DFT results

At the DFT-PBEsol level, RbTe (Pbam) shows a lowest optical phonon at the zone centre (negative if imaginary) of 18.16 cm⁻¹.
According to DFT-PBEsol, orthorhombic As₂BaCaSr (#36) has a bulk modulus of 32 GPa.
According to vdW-DF3-opt2, trigonal K₂S₂Sr (#164) has a volume of 29 Å³ per atom.
At the DFT-r2SCAN level, In2Ga5As7 (I-4m2) shows a lowest optical phonon at the zone centre (negative if imaginary) of 42.31 cm⁻¹, a mean lattice thermal conductivity at 300 K of 18.22 W/(m K), a lattice thermal conductivity across the c axis at 300 K of 21.51 W/(m K) and a mean lattice thermal conductivity at 300 K with a single isotope of each element of 18.41 W/(m K).
According to DFT-HSE06, tetragonal CuMoTi (#129) has an elastic constant C33 of 298.9 GPa, an elastic constant C44 of 79.94 GPa, a Poisson's ratio (Hill average) of 0.285, a longitudinal speed of sound in a polycrystal of 6.167 km/s, a transverse speed of sound in a polycrystal of 3.379 km/s and an elastic Debye temperature of 460.0 K.
According to DFT-PBEsol, Nb4Rh (I4/m) has a lowest optical phonon at the zone centre (negative if imaginary) of 137.3 cm⁻¹.
At the DFT-PBEsol level, orthorhombic H₃Na₂Rb (#71) (-0.75% uniaxial strain parallel to [001]) shows an energy relative to the unstrained cell of 0.102 meV/atom and a uniaxial stress, positive in tension of -0.244 GPa.
At the DFT (LDA) level, tetragonal BiI₂O₂Y (#99) ((001) in-plane biaxial strain of +3%, no out-of-plane cell relaxation) shows an energy relative to the unstrained cell of 18.84 meV/atom and a mean in-plane stress, positive in tension of 4.202 GPa.
At the DFT-PBEsol level, MgZn2O3 (P3m1) (remark: without LO-TO splitting) shows a highest zone-center phonon frequency of 582 cm⁻¹.
According to TASK, cubic BiIK₂O₆ (#225) has a mean electron effective mass of 0.30 electron masses.
According to DFT-PBEsol, monoclinic ordered AlP₀.₈Sb₀.₂ (#8) (remark: doubtful) has a static dielectric constant of 11.
According to DFT-r2SCAN, trigonal Ga₂MnNi₃ (#164) (-0.75% biaxial strain parallel to (0001)) has a density of states within about 0.2 eV of the Fermi level of 0.585 states/eV per atom, a spin polarisation near the Fermi level of -28.80 %, a largest spin moment on one atom of 3.785 μB, an energy relative to the unstrained cell of 1.521 meV/atom and a mean in-plane stress, positive in tension of -2.771 GPa.
At the MACE-MPA-0 (machine-learned potential) level, tetragonal BNiRh₂Ti (#123) shows a formation energy of -0.5 eV per atom.
At the PET-OMat-S (machine-learned potential) level, MnInCd (Pmmm) shows a bulk modulus of 99 GPa.
At the PET-MAD-S 1.6 (machine-learned potential) level, trigonal AgCl₆CsSn (#149) shows an elastic constant C44 of 7.37 GPa, a Poisson's ratio (Hill average) of 0.368, a longitudinal speed of sound in a polycrystal of 2.646 km/s, a transverse speed of sound in a polycrystal of 1.207 km/s and an elastic Debye temperature of 124.4 K.
According to DFT-PBEsol, orthorhombic InKS (#62) has a formation energy of -0.6 eV per atom.
At the DFT-PBEsol level, CdPb5S2Se4 (P1) shows a bulk modulus of 52 GPa.
At the SOGGA level, tetragonal Cu₃Mg₂W (#123) (remark: without LO-TO splitting) shows a highest zone-center phonon frequency of 266 cm⁻¹.
At the DFT-PBEsol level, triclinic ordered Ga₂Te₁.₅Se₁.₅ (#1) shows a formation energy of -0.4 eV per atom.
According to HISS, cubic H₆OsSr₂ (#225) has a theoretical band gap of 4.2 eV.
According to DFT (LDA), tetragonal ordered In₂.₅Ga₀.₅S₄ (#82) has a density of states within about 0.4 eV of the Fermi level of 0.259 states/eV per atom.
At the DFT-HSE06 level, orthorhombic HfSi₂W (#44) shows a formation energy of -0.2 eV per atom.
At the DFT-HSE06 level, cubic InN (#216) (+2% axial strain along [110] at fixed cross-section) shows a theoretical smallest direct gap of 0.375 eV. When unstrained InN (zincblende, F-43m) is measured, the band gap is 0.61 eV (direct).
According to DFT-r2SCAN, cubic BiIn₄Sb₃ (#215) (+4.5% biaxial strain parallel to (001)) has a volume of 37 Å³ per atom.
According to DFT-r2SCAN, trigonal As₂Bi₂TiZr₃ (#156) (same cell size and shape as Zr₃TiBi₂P₂) has a density of states within about 0.2 eV of the Fermi level of 0.275 states/eV per atom.
According to optB88-vdW, antiperovskite InNSc₃ (-1.2% uniaxial strain parallel to [110]) (remark: without LO-TO splitting) has a highest zone-center phonon frequency of 480 cm⁻¹.
According to rev-vdW-DF2, rhombohedral AlPtSr₂ (#160) has a theoretical band gap of 0.0 eV.
According to DD-r²SCANH, tetragonal AgInMg₂Se₄ (#121) (+0.75% biaxial strain parallel to (100)) has a theoretical band gap of 2.6 eV.
At the DD-PBE0 level, trigonal Al₂BP₃ (#156) ((0001) in-plane biaxial strain of -1.5%, no out-of-plane cell relaxation) shows a theoretical smallest direct gap of 2.055 eV.
According to DFT (LDA), zinc blende CdSe has a volume of 28 Å³ per atom. Experiment gives CdSe (P63mc) a volume of 28.05 Å³/atom (diffraction).
At the OFR2 level, AuCu (Pm-3m) (remark: doubtful: it includes the strain energy of another functional's geometry) shows an energy relative to the I41/amd structure of -12.79 meV/atom.
According to SCAN+rVV10, TlCl2Br (Cm) has a theoretical band gap of 2.0 eV.